Computed values

Crystal & Symmetry & Method & Remark & Result & experimental value \\
\hline
high carnegieite (NaAlSiO$_{4}$) & - & HSE06 & - & ε$_{inf}$ 2.18; optical refractive index 1.48; refractive index anisotropy (Δn) 0.000; reflectivity below the band gap 0.037; electronic dipole polarizability 6.64 Å³ per formula unit & NaAlSiO4 (nepheline, P63): refractive index = 1.537 (at 589 nm), size of the birefringence = 0.005 (single crystal, at 589 nm) \\
La3AuSiS7 & P63 & HSE06 & - & ε$_{inf}$ 6.40; optical refractive index 2.53; refractive index anisotropy (Δn) 0.023; reflectivity below the band gap 0.188; electronic dipole polarizability 42.6 Å³ per formula unit & - \\
YAsP$_{4}$ & P2$_{1}$/m & r2SCAN & - & ε$_{inf}$ 11.9; ionic dielectric constant 1.88; optical refractive index 3.44; refractive index anisotropy (Δn) 0.203; reflectivity below the band gap 0.303; electronic dipole polarizability 23.7 Å³ per formula unit & - \\
Li$_{3}$AlN$_{2}$ & Ia$\bar{3}$ & r2SCAN & - & ε$_{inf}$ 4.20; ionic dielectric constant 4.81; optical refractive index 2.05; refractive index anisotropy (Δn) 0.000; reflectivity below the band gap 0.118; electronic dipole polarizability 6.45 Å³ per formula unit & - \\
SrLaAgTe$_{3}$ & Cmcm & HSE06 & - & ε$_{inf}$ 7.47; optical refractive index 2.73; refractive index anisotropy (Δn) 0.085; reflectivity below the band gap 0.216; electronic dipole polarizability 32.0 Å³ per formula unit & - \\
CaFe2Ti2(PO4)6 & R3 & r2SCAN+U and HSE06 & - & ε$_{inf}$ 6.68; ionic dielectric constant 14.2; optical refractive index 2.59; refractive index anisotropy (Δn) 0.197; reflectivity below the band gap 0.196; electronic dipole polarizability 68.5 Å³ per formula unit & - \\
Ag$_{3}$SI & R3 & HSE06 & - & ε$_{inf}$ 6.73; optical refractive index 2.59; refractive index anisotropy (Δn) 0.003; reflectivity below the band gap 0.197; electronic dipole polarizability 18.5 Å³ per formula unit & - \\
inverse spinel Zn$_{2}$SnO$_{4}$ & Imma & HSE06 & - & ε$_{inf}$ 3.79; optical refractive index 1.95; refractive index anisotropy (Δn) 0.073; reflectivity below the band gap 0.103; electronic dipole polarizability 9.32 Å³ per formula unit & Zn2SnO4 (Fd-3m): electronic permittivity = 4.06 (film, optical reflectance), refractive index = 2 \\
Mn2AlCr3Se8 & R-3m & r2SCAN and HSE06 & - & ε$_{inf}$ 8.25; ionic dielectric constant 2.74; optical refractive index 2.87; refractive index anisotropy (Δn) 0.067; reflectivity below the band gap 0.234; electronic dipole polarizability 51.2 Å³ per formula unit & - \\
Mg3Ta2O8 & Cmce & HSE06 & - & ε$_{inf}$ 3.19; optical refractive index 1.79; refractive index anisotropy (Δn) 0.010; reflectivity below the band gap 0.080; electronic dipole polarizability 15.7 Å³ per formula unit & - \\
CoFeF$_{6}$ & P$\bar{1}$ & HSE06 & - & ε$_{inf}$ 2.78; optical refractive index 1.67; refractive index anisotropy (Δn) 0.042; reflectivity below the band gap 0.063; electronic dipole polarizability 8.80 Å³ per formula unit & - \\
Er$_{2}$Mn$_{2}$O$_{7}$ pyrochlore & - & HSE06 & - & ε$_{inf}$ 6.12; optical refractive index 2.47; refractive index anisotropy (Δn) 0.000; reflectivity below the band gap 0.180; electronic dipole polarizability 18.0 Å³ per formula unit & - \\
beta-Co$_{2}$SiO$_{4}$ & - & r2SCAN+U and HSE06 & - & ε$_{inf}$ 3.73; ionic dielectric constant 5.12; optical refractive index 1.93; refractive index anisotropy (Δn) 0.033; reflectivity below the band gap 0.101; electronic dipole polarizability 7.87 Å³ per formula unit & refractive index = 1.95 (beta (modified spinel), at 589 nm, greatest principal value) \\
Rb$_{2}$SnAs$_{2}$ & Ibam & r2SCAN and r2SCAN+rVV10 & - & ε$_{inf}$ 5.83; ionic dielectric constant 4.62; optical refractive index 2.41; refractive index anisotropy (Δn) 0.572; reflectivity below the band gap 0.172; electronic dipole polarizability 26.4 Å³ per formula unit & - \\
Mg$_{2}$(PO$_{4}$)Cl & Pna2$_{1}$ & HSE06 & - & ε$_{inf}$ 2.60; optical refractive index 1.61; refractive index anisotropy (Δn) 0.015; reflectivity below the band gap 0.055; electronic dipole polarizability 8.68 Å³ per formula unit & - \\
NaSm$_{3}$SiS$_{7}$ & P6$_{3}$ & r2SCAN & - & ε$_{inf}$ 6.30; ionic dielectric constant 8.92; optical refractive index 2.51; refractive index anisotropy (Δn) 0.020; reflectivity below the band gap 0.185; electronic dipole polarizability 39.0 Å³ per formula unit & - \\
CaAg$_{2}$SiSe$_{4}$ & I222 & HSE06 & - & ε$_{inf}$ 6.64; optical refractive index 2.58; refractive index anisotropy (Δn) 0.288; reflectivity below the band gap 0.194; electronic dipole polarizability 29.7 Å³ per formula unit & - \\
SrCa8Bi6 & R-3 & HSE06 & - & ε$_{inf}$ 8.45; optical refractive index 2.91; refractive index anisotropy (Δn) 0.177; reflectivity below the band gap 0.238; electronic dipole polarizability 91.8 Å³ per formula unit & - \\
CsK$_{2}$Fe$_{3}$(P$_{2}$O$_{7}$)$_{2}$Cl & P$\bar{1}$ & HSE06 & - & ε$_{inf}$ 2.63; optical refractive index 1.62; refractive index anisotropy (Δn) 0.052; reflectivity below the band gap 0.056; electronic dipole polarizability 31.5 Å³ per formula unit & - \\
FeInIrO6 & P-31c & HSE06 & - & ε$_{inf}$ 9.88; optical refractive index 3.14; refractive index anisotropy (Δn) 0.014; reflectivity below the band gap 0.268; electronic dipole polarizability 18.0 Å³ per formula unit & - \\
cubic Sm$_{2}$O$_{3}$ & - & HSE06 & - & ε$_{inf}$ 3.68; optical refractive index 1.92; refractive index anisotropy (Δn) 0.000; reflectivity below the band gap 0.099; electronic dipole polarizability 9.21 Å³ per formula unit & - \\
ZrW2O8 & P213 & HSE06 & - & ε$_{inf}$ 3.18; optical refractive index 1.78; refractive index anisotropy (Δn) 0.000; reflectivity below the band gap 0.079; electronic dipole polarizability 19.6 Å³ per formula unit & - \\
BaB$_{2}$S$_{4}$ & Cc & r2SCAN & - & ε$_{inf}$ 4.53; ionic dielectric constant 4.43; optical refractive index 2.13; refractive index anisotropy (Δn) 0.156; reflectivity below the band gap 0.130; electronic dipole polarizability 19.6 Å³ per formula unit & - \\
Ba$_{2}$La$_{3}$Si$_{3}$O$_{12}$F & P6$_{3}$/m & r2SCAN & - & ε$_{inf}$ 3.28; ionic dielectric constant 9.56; optical refractive index 1.81; refractive index anisotropy (Δn) 0.004; reflectivity below the band gap 0.083; electronic dipole polarizability 32.6 Å³ per formula unit & - \\
MgTiIrGa & F-43m & r2SCAN & - & ε$_{inf}$ 19.4; ionic dielectric constant 16.2; optical refractive index 4.40; refractive index anisotropy (Δn) 0.000; reflectivity below the band gap 0.397; electronic dipole polarizability 12.2 Å³ per formula unit & - \\
Cr(N$_{2}$H$_{5}$)$_{2}$(SO$_{4}$)$_{2}$ & P$\bar{1}$ & r2SCAN+rVV10 and HSE06 & - & ε$_{inf}$ 2.58; ionic dielectric constant 3.67; optical refractive index 1.61; refractive index anisotropy (Δn) 0.033; reflectivity below the band gap 0.054; electronic dipole polarizability 17.5 Å³ per formula unit & - \\
TaVO$_{4}$ & P2$_{1}$/c & r2SCAN+U and HSE06 & - & ε$_{inf}$ 5.10; ionic dielectric constant 56.7; optical refractive index 2.26; refractive index anisotropy (Δn) 0.098; reflectivity below the band gap 0.149; electronic dipole polarizability 9.21 Å³ per formula unit & - \\
TlTbS2 & R-3m & HSE06 & - & ε$_{inf}$ 6.41; optical refractive index 2.53; refractive index anisotropy (Δn) 0.109; reflectivity below the band gap 0.188; electronic dipole polarizability 15.9 Å³ per formula unit & - \\
čejkaite (Na$_{4}$UO$_{2}$(CO$_{3}$)$_{3}$) & Cc & HSE06 & - & ε$_{inf}$ 2.51; optical refractive index 1.59; refractive index anisotropy (Δn) 0.120; reflectivity below the band gap 0.051; electronic dipole polarizability 19.1 Å³ per formula unit & Na4UO2(CO3)3 (phase not stated): refractive index = 1.531 (at 589 nm, least principal value) \\
(H$_{3}$O)In(HPO$_{3}$)$_{2}$ & P6$_{3}$mc & r2SCAN and r2SCAN+rVV10 & has imaginary modes & ε$_{inf}$ 2.58; optical refractive index 1.61; refractive index anisotropy (Δn) 0.100; reflectivity below the band gap 0.054; electronic dipole polarizability 13.3 Å³ per formula unit; highest longitudinal-optic (LO) polar mode frequency 3387 1/cm & - \\
ZrVO$_{4}$ & P2/c & r2SCAN+U and HSE06 & - & ε$_{inf}$ 5.53; ionic dielectric constant 19.2; optical refractive index 2.35; refractive index anisotropy (Δn) 0.160; reflectivity below the band gap 0.163; electronic dipole polarizability 8.98 Å³ per formula unit & - \\
BaInAlTe$_{4}$ & P4/nbm & HSE06 & - & ε$_{inf}$ 6.66; optical refractive index 2.58; refractive index anisotropy (Δn) 0.330; reflectivity below the band gap 0.195; electronic dipole polarizability 40.5 Å³ per formula unit & - \\